First-principles data

Calculations on InAlSb2 [P-4m2] (-0.8% (001) biaxial strain) with MS0 yield an energy relative to the unstrained cell of 0.907 meV/atom and a mean in-plane stress, positive in tension of -0.590 GPa.
With SCAN+rVV10, we obtain for BaY3Pd [Pm-3m] a formation energy of -0.28 eV/atom.
Calculations on Au3AlGa2Se6 [C2/m] with DFT-r2SCAN yield a formation energy of -0.44 eV/atom.
With DFT-PBEsol, we obtain for Rh3Pt3Au2Zn4 [I4/mmm] (-0.8% uniaxial strain along [001]) a density of states within about 0.4 eV of the Fermi level of 0.719 states/eV per atom, an energy relative to the unstrained cell of 0.168 meV/atom and a uniaxial stress, positive in tension of -0.386 GPa.
Calculations on Co5Al4Ge [P4/mmm] (+1% [001] uniaxial strain) with DFT-PBEsol yield a density of states within about 0.2 eV of the Fermi level of 0.499 states/eV per atom, a spin polarisation near the Fermi level of 23.51 %, a largest spin moment on one atom of 0.557 μB, an energy relative to the unstrained cell of 0.527 meV/atom and a uniaxial stress, positive in tension of 1.718 GPa.
With r2SCAN+rVV10, we obtain for 1T-hafnium(IV) selenide (-1% [11-20] uniaxial strain) a volume of 25.1 Å³/atom.
With DFT-r2SCAN, we obtain for MgCeSn [I4/mmm] (remark: doubtful) a volume of 28.1 Å³/atom.
With DFT-PBEsol, we obtain for NiCu3 [Pmmm] a volume of 11.1 Å³/atom.
With PET-MAD-S 1.6 (machine-learned potential), we obtain for Ti2TaMoNb2C6 [C2] (-0.5% (001) biaxial strain) (remark: without LO-TO splitting) a highest zone-center phonon frequency of 682 cm-1.
Calculations on HfSnSe2Te2 [C2/m] with DFT (LDA) yield a density of states within about 0.2 eV of the Fermi level of 0.469 states/eV per atom.
Calculations on thortveitite-type indium pyrosilicate (+2% [001] uniaxial strain) with PET-MAD-S 1.6 (machine-learned potential) yield a volume of 12.1 Å³/atom. Measurements on unstrained In2Si2O7 (C2/m) find a volume of 11.89 Å³/atom (300 K, diffraction).
With DFT (LDA), we obtain for NaClF2 [P63/mmc] a formation energy of -1.81 eV/atom.
With DFT-PBEsol, we obtain for wurtzite gallium monoarsenide (-1.5% (11-20) biaxial strain) a lowest optical phonon at the zone centre (negative if imaginary) of 48.43 cm⁻¹.
With DFT (LDA), we obtain for Pt2IrZn [Cmmm] (on the lattice of Pt2NiZn) a density of states within about 0.2 eV of the Fermi level of 0.631 states/eV per atom and a mean Fermi velocity of 5.690 10⁵ m/s.
Calculations on Cu3TaS2Te2 [Cmm2] with DFT-PBEsol yield a lowest optical phonon at the zone centre (negative if imaginary) of 68.10 cm⁻¹, a mean electronic relative permittivity of 8.348 and a long-wavelength refractive index (mean over directions) of 2.889.
Calculations on Lu2TiO5 [C2/c] with DD-RSH-CAM yield a theoretical band gap of 6.22 eV.
Calculations on Mo2GaC MAX phase [P63/mmc] (+1% (0001) biaxial strain) with DFT-r2SCAN yield a volume of 13.3 Å³/atom.
With DFT-r2SCAN, we obtain for NbTiCN [P2/m] (constrained to the VTiCN lattice) a density of states within about 0.2 eV of the Fermi level of 0.285 states/eV per atom.
With v2-sregTM, we obtain for BeHgGeSe4 [I-4] a theoretical band gap of 1.19 eV.
With DFT-HSE06, we obtain for ilmenite cadmium metastannate [R-3] a volume of 13.1 Å³/atom.
Calculations on Fe5Al2 [R-3m] with DFT-PBEsol yield a lowest optical phonon at the zone centre (negative if imaginary) of 160.9 cm⁻¹.
With MACE-MPA-0 (machine-learned potential), we obtain for HfCo2ZnGe2 [P-3m1] a formation energy of -0.33 eV/atom.
Calculations on half-Heusler TiPtGe [F-43m] (+1.5% biaxial strain in the (110) plane) with DFT-r2SCAN yield an energy relative to the unstrained cell of 6.783 meV/atom and a mean in-plane stress, positive in tension of 4.033 GPa.
Calculations on TiNb2Ta2N5 [P3m1] with DFT (LDA) (remark: doubtful: it includes the strain energy of another functional's geometry) yield a formation energy of -1.63 eV/atom.
Calculations on NaBa2TlI6 [R3] with DFT-HSE06 yield a theoretical smallest direct gap of 4.552 eV.
Calculations on titanium(IV) telluride [Pbcn] with DFT (LDA) yield a volume of 25.7 Å³/atom. When TiTe2 (P-3m1) is measured, the volume is 26.76 Å³/atom (diffraction).
With SCAN+rVV10, we obtain for germanium ditelluride [P-3m1] a density of states within about 0.2 eV of the Fermi level of 0.537 states/eV per atom.
Calculations on MgMnPt4Au2N2 [I4/mmm] with PBEsol+SOC (remark: not the ground state) yield a theoretical band gap of 0.00 eV.
Calculations on NbMoSi [P-62m] with AM05 yield a density of states within about 0.2 eV of the Fermi level of 0.387 states/eV per atom.
Calculations on SnGe5N8 [F-43m] ((001) biaxial strain, ε∥ = +1.6%, ε⊥ = 0) with DFT-PBEsol yield a theoretical band gap of 1.32 eV.
Calculations on IrPt2Al3 [Cmmm] with DFT-PBEsol yield a theoretical band gap of 0.00 eV.
With DFT-r2SCAN, we obtain for Nb2Pd [C2/m] a lattice constant a of 4.293 Å, a lattice constant b of 3.595 Å, a lattice constant c of 6.867 Å, a density of 9.639 g/cm³, a mean distance to the nearest neighbour of 2.782 Å and a mean distance from Pd to its 12 nearest neighbours of 2.867 Å.